[r²SCAN] KBiF4 [I41/amd]: volume = 16 Å³ per atom
[PET-OMAD-S (machine-learned potential)] pyrite-type silica [Pa-3, no. 205], at 3 GPa: volume = 7 Å³ per atom; vs lab value: SiO2 (P3121) at ambient pressure: volume 12.58 Å³/atom (diffraction)
[r²SCAN] manganese telluride [Cmc2_1, no. 36]: volume = 32 Å³ per atom; vs lab value: MnTe (P63/mmc): volume 25.20 Å³/atom (diffraction)
[PET-OMat-S (machine-learned potential)] Au3MoZn2 [P4/mmm, no. 123]: volume = 16 Å³ per atom
[r²SCAN] Cu2In [Cmcm, no. 63], +1% biaxial strain in the (001) plane: volume = 15 Å³ per atom
[PET-OMat-S (machine-learned potential)] LaSe6Sr2Ta [R-3, no. 148]: volume = 30 Å³ per atom
[r2SCAN+rVV10] NiV [P2_1/m, no. 11]: volume = 12 Å³ per atom
[WC] Ni2PdPtV2 [Pmm2, no. 25]: volume = 13 Å³ per atom
[rMS-RPBEl] NbRuSi [P-6m2, no. 187]: volume = 15 Å³ per atom
[r²SCAN] lithium hexafluoroplumbate [P-31m, no. 162]: volume = 11 Å³ per atom
[MACE-MPA-0 (machine-learned potential)] As4BePb2Zn [I-4, no. 82]: volume = 25 Å³ per atom
[optB88-vdW] BCl2F [Cmcm, no. 63], at 3 GPa: volume = 17 Å³ per atom
[LDA] Co3Ru3Ta2 [Fmmm, no. 69]: volume = 13 Å³ per atom
[r2SCAN+D3(BJ)] HfO2 [P-3m1]: volume = 14 Å³ per atom; vs lab value: HfO2 (P21/c): volume 11.53 Å³/atom (diffraction)
[optB86b-vdW] AlGaNbTi [Pmmm, no. 47], -1% biaxial strain in the (100) plane: volume = 16 Å³ per atom
[HISS] SSe2Sr3 [P-3m1, no. 164]: volume = 30 Å³ per atom
[GGA-PBEsol] CaZrIr2 [P4/mmm], -4.5% biaxial strain in the (001) plane: volume = 18 Å³ per atom
[r²SCAN] ZnGa2SiP4 [I-42m]: volume = 20 Å³ per atom
[HSE] AlCuMg [P-62m, no. 189]: volume = 17 Å³ per atom
[HSE06+D3(BJ)] InGaTe3 [Cmc21]: volume = 30 Å³ per atom
[SevenNet-0 (machine-learned potential)] Cd2Te3Zn [P3m1, no. 156], +0.5% biaxial strain in the (0001) plane: volume = 34 Å³ per atom
[HSE] Mo2Si4TaTi [Pmm2, no. 25], -3% uniaxial strain along [010]: volume = 15 Å³ per atom
[HISS] NiV5 [Cmmm, no. 65], at 1.5 GPa: volume = 12 Å³ per atom
[r2SCAN+D4] strontium zinc oxide [R-3m, no. 166]: volume = 19 Å³ per atom; vs lab value: SrZnO2 (Pnma): volume 13.90 Å³/atom (diffraction)